DFT results

Compound & Symmetry & Case & Method & Result & measured \\
\hline
cubic SrNbO$_{3}$ & - & - & r²SCAN & V/N 13.2 Å3/atom & SrNbO3 (Pnma): volume 13.07 Å³/atom (diffraction) \\
InScNP & P3m1, No. 156 & biaxial ε$_{∥}$ = +2.25%, (0001) plane & GGA-PBE & unit-cell parameter a 3.922 Å; lattice parameter c 6.113 Å; D$_{calc}$ 4.175 g cm⁻³; mean nearest-neighbour (NN) spacing 2.294 Å; distance from nitrogen to the closest atom in its first coordination shell 2.209 Å; first-shell N bond distance (max.) 2.279 Å & - \\